Benchmark for C3H4ON2S (P-1)

### Volume
| source | value | notes |
|---|---|---|
| r²SCAN+rVV10 | 9.89 Å³/atom | calculated |
| lab | 10.56 Å³/atom | 123 K, diffraction |